Computed values

Within HSE06 hybrid DFT, SrCo2Ga2 (100) (space group I4/mmm, No. 139) (8.3 Å thick layer) is found to have a workfunction of 3.57 eV.

Within HSE06 hybrid DFT, CsHO (110) (space group Pnma, No. 62) (9.2 Å thick layer) is found to have a calculated band-gap energy of 4.10 eV.

Within SevenNet-l3i5 (machine-learned potential), barium-site cesium (Cs_{Ba}) in BaRhCu2 (space group R3m, No. 160) (1 out of 8) is found to have a substitution energy E_sub of 1.64 eV.

strontium zincate (SrZnO2) (space group Cmcm, No. 63) was studied in optB88-vdW, where its calculated band-gap energy equals 2.10 eV. Measurements on SrZnO2 (Pnma) find a band gap of 3.95 eV (nanostructure, optical absorption edge).

HfSc5Au8 (space group Cmmm, No. 65) was studied in r2SCAN+SOC (remark: doubtful: the average over energy may be far from the value at the Fermi level itself, and can even change the other way), where its density of states within about 0.4 eV of the Fermi energy equals 0.669 states/eV per atom.

Within HISS, a two-dimensional (2D) nanosheet of Ti2Sn3S4Se6 (space group Cm, No. 8) (1-layer slab) is found to have a calculated E_g (direct) of 1.653 eV.

Pd5Te (space group C2/m, No. 12) was studied in DFT (PBEsol), where its cell volume per atom equals 15.6 Å³/atom.

Within optB86b-vdW, Co3IrAl2Ga2 (space group Pmmm, No. 47) (remark: doubtful: it includes the strain energy of another functional's geometry) is found to have a ΔH_mix relative to Co3IrAl4 (Pmmm) and Co3IrGa4 (Pmmm) of 3.269 meV per atom.

TiTcCoSn (110) (space group F-43m, No. 216) (4.3 Å thick layer) was studied in r2SCAN meta-GGA (remark: doubtful), where its workfunction equals 4.16 eV.

Tin-site indium (In_{Sn}) (site 1 of 3) in Pb4Sn3S5Se2 (space group Cm, No. 8) (1 out of 9) was studied in HSE06 hybrid DFT, where its calculated largest energy gap near the Fermi level equals 0.353 eV and its calculated E_LUMO − E_HOMO equals 0.000 eV.

The (11-20) face of cadmium monosulfide (CdS) (space group R3m, No. 160) (6.2 Å thick layer) was studied in DFT (PBEsol), where its ionization potential (IP) equals 5.99 eV. When CdS (phase not stated) is measured, the ionisation energy is 7.26 eV (photothreshold).

Within HSE06 hybrid DFT, TiNb3C3 (11-20) (space group R3m, No. 160) (6.2 Å thick layer) (remark: doubtful: the k-mesh, or the interpolation on it, may be too coarse) is found to have a density of states within about 0.2 eV of the Fermi energy of 0.399 states/eV per atom.

Within r2SCAN meta-GGA, MnFeNi2 (space group Pmmm, No. 47) (remark: not the ground state; doubtful: it includes the strain energy of another functional's geometry) is found to have a ΔH_f of -0.03 eV atom⁻¹.

half-Heusler ScNiSb (110) (8.5 Å thick layer) was studied in HSE06 hybrid DFT, where its electron affinity equals 3.44 eV.

ordered Sn2CdTe1.5S1.5 (space group Amm2, No. 38) was studied in optB86b-vdW (remark: doubtful: it includes the strain energy of another functional's geometry), where its ΔH_mix relative to Sn2CdS3 (I4/mmm) and Sn2CdTe3 (I4/mmm) equals 62.15 meV per atom.

Within HSE06 hybrid DFT, zinc-site magnesium (Mg_{Zn}) (site 1 of 2) in Au8AgZn5 (space group I-4, No. 82) (1 out of 10) is found to have a density of states within about 0.4 eV of the Fermi energy of 0.239 states/eV per atom.

SrMgAl4 (10-10) (space group P6/mmm, No. 191) (16.1 Å thick layer) was studied in r2SCAN+SOC, where its workfunction equals 4.08 eV.

Within DFT (PBEsol), a (10-10) film of InBiO2 (about 9 Å thick (on the ordered crystal's own axes), with Sb for the outermost Bi) is found to have a calculated band-gap energy of 0.00 eV.

Within r2SCAN meta-GGA, indium-site lead (Pb_{In}) in ScNi9In2 (space group C2/m, No. 12) (1 out of 6) is found to have a density of states within about 0.4 eV of the Fermi energy of 0.929 states/eV per atom, a spin polarisation near the Fermi level of -39.99 %, a total spin magnetic moment of the cell of 9.46 μ_B and a maximum local spin moment of 0.496 μ_B.

Within SG4, Ga substituting for In (site 3 of 5) in In5AlN5As (space group P1) (1 in 10) is found to have a density of states within about 0.4 eV of the Fermi energy of 0.074 states/eV per atom.

Within rVV10, a two-dimensional (2D) nanosheet of ordered InSe0.5S0.5 (space group P6_3mc, No. 186) (1-layer slab) (remark: doubtful) is found to have an electron affinity of 4.99 eV.

Within r2SCAN+SOC, Rb2LiCrI6 (10-10) (space group P-3m1, No. 164) (6.8 Å thick layer) (remark: doubtful: differences from other cells or methods may come from unequal k-meshes, smearings or other settings) is found to have a largest absolute orbital contribution to an atom's magnetic moment of 0.053 μ_B.

Within HSE06 hybrid DFT, ordered Ta0.5Nb0.5Mo (110) (space group P4/mmm, No. 123) (9.0 Å thick layer) is found to have a workfunction of 4.61 eV.

HfZrBi (space group I4mm, No. 107) was studied in r2SCAN+SOC, where its ΔH_f equals -0.23 eV atom⁻¹.

Within r2SCAN meta-GGA, Ca3Y (110) (space group P4/nmm, No. 129) (8.0 Å thick layer) is found to have a workfunction of 2.76 eV.

LaYGe3 (001) (space group Cmcm, No. 63) (6.0 Å thick layer) was studied in r2SCAN meta-GGA, where its calculated band-gap energy equals 0.00 eV.

ScW5 (space group C2/m, No. 12) was studied in r2SCAN meta-GGA, where its mean W–neighbor distance (12 nearest neighbors) equals 2.898 Å.

Within RS-DDH, Sc substituting for Sr in Sr3Al3Ge2SbO14 (space group P321) (1 in 6) is found to have a calculated largest energy gap near the Fermi level of 3.014 eV, a calculated E_LUMO − E_HOMO of 2.764 eV, a total spin magnetic moment of the cell of 1 μ_B and a maximum local spin moment of 0.371 μ_B.

Within HISS, CaPtGa (11-20) (space group P-6m2, No. 187) (4.3 Å thick layer) is found to have a workfunction of 3.21 eV.

ordered Hf0.4Zr0.6S0.2Se1.8 (space group Cm, No. 8) was studied in rev-vdW-DF2, where its ΔH_f equals -1.39 eV atom⁻¹.

Within r2SCAN meta-GGA, LaInZnTe3 (space group P2_1/m, No. 11) (remark: without LO-TO splitting) is found to have a top zone-centre optical mode of 179 cm^-1.

ordered MoS0.5SeTe0.5 (space group Cm, No. 8) was studied in HSE06+D3, where its average interlayer spacing equals 6.759 Å.